| formula | functional | average volume per atom [A^3/atom] | expt. |
|---|---|---|---|
| A15 Nb3Ga | HSE06 hybrid DFT | 17.1 | volume 17.21 Å³/atom (diffraction) |